Calculated properties

| Compound | Space group | System | Method | Remark | Result | experimental value |
|---|---|---|---|---|---|---|
| BaCaN | P-3m1, #164 | - | vdW-DF3-opt2 | - | barrier to sliding 0.25 meV/Å²; barrier to sliding, at the harder gap if there are two 1.50 meV/Å² | - |
| Al4SrTb | R-3m, #166 | - | BEEF-vdW | 4f moments left out | net magnetic moment 0.00 μB per atom | - |
| KTe2Y | R-3m, #166 | H_{i} | the study of a defect (r2SCAN+rVV10, against HSE06's band edges) | - | defect's formation energy in mid-gap, under the growth that favours it 1.98 eV | - |
| AlZr3 | Pm-3m, #221 | - | r2SCAN meta-GGA | - | calculated band gap 0.00 eV | band gap 0 eV (a metal, no gap) |
| Rh3Ti6Y | Cmcm, #63 | compare: mixture | DFT (PBEsol) | - | volume in PBEsol 16.67 Å³ per atom; formation energy in PBEsol -0.537 eV per atom | - |
| CuPdZn2 | P4/mmm, #123 | - | r2SCAN meta-GGA | - | net magnetic moment 0.00 μB per atom | - |
| HfO8Te2Zr | P2_1, #4 | - | r2SCAN+D4 | - | formation energy -2.46 eV per atom | - |
| TlGaF6 | R-3 | - | r2SCAN+rVV10 | - | mean electron effective mass 0.57 electron masses | - |
| famatinite Cu3S4Sb(102) surface | - | - | r2SCAN meta-GGA | - | surface energy 0.32 J/m² | - |
| Na-doped (10^18.2 cm⁻³) SnSe alloyed with 35% SnS and grown at 700 °C with an anion share of 1 | - | - | r2SCAN | in holes, at the solubility limit | log10 of the doping limit per cm³ 20.70 | - |
| LaOsIrP2 | P4/nmm | (001) surface | learned potential, on a structure that it relaxed and DFT didn't | - | adsorption energy of N by a learned potential, on a structure that it relaxed and DFT didn't -0.37 eV; adsorption energy of O by a learned potential, on a structure that it relaxed and DFT didn't -1.40 eV; adsorption energy of N less that of O by a learned potential, on a structure that it relaxed and DFT didn't 1.02 eV | - |
| BaZnF4 (barium zinc fluoride) | I4_1/a, #88 | - | r2SCAN meta-GGA | - | volume 16.6 Å³ per atom | BaZnF4 (Cmc21): volume 14.85 Å³/atom (295 K, diffraction) |
| HfGeO4 (hafnium germanate) | I4_1/a, #88 | - | r2SCAN meta-GGA | - | density 8.45 g/cm³; energy above competing phases -14 meV/atom; cohesive energy 6.42 eV/atom | - |
| BaGe3LaLi2(111) surface | Cmcm, #63 | - | DFT (PBE) | - | surface energy 0.70 J/m² | - |
| NaTaTe2 | P6_3/mmc, #194 | - | r2SCAN+rVV10 | - | volume 24.8 Å³ per atom | - |
| Ga3LuOs | Pm-3m, #221 | - | r2SCAN meta-GGA | - | formation energy -0.51 eV per atom | - |
| SrB4O7 (strontium tetraborate) | Pmn2_1, #31 | - | r2SCAN meta-GGA | - | volume 8.4 Å³ per atom | volume 8.37 Å³/atom (diffraction) |
| 4H-SiC:Al ([Al] = 10^19.3 cm⁻³, growth temperature 1900 °C, anion share 1) | - | - | HSE06 defect energies in mass action | - | log10 of the holes per cm³ 18.10; log10 of the compensating charge per cm³ 15.02; supersaturation -0.514 eV | - |
| PdTl2(331) surface | Fm-3m, #225 | - | r2SCAN+rVV10 | - | work function 3.98 eV | - |
| CdI2-type zinc(II) hydroxide | - | - | HSE06 hybrid DFT | - | calculated band gap 4.56 eV | - |
| CuAlTe2 (copper aluminum telluride) | P-4m2, #115 | - | r2SCAN+rVV10 | - | density 5.32 g/cm³; energy above competing phases 8 meV/atom; cohesive energy 3.61 eV/atom | CuAlTe2 (chalcopyrite, I-42d): density 5.5 g/cm³ |
| BaInSnH | P3m1 | - | r2SCAN+rVV10 | - | volume 26.3 Å³ per atom | - |
| CuCrO4 (copper chromate) | Cmcm, #63 | - | r2SCAN+U | - | formation energy -1.36 eV per atom | - |
| NV⁻ center with one Ge atom at the cap site in diamond containing 3.55% ¹³C | - | - | r2SCAN hyperfine tensors | - | nuclear memories per centre 1.41 | - |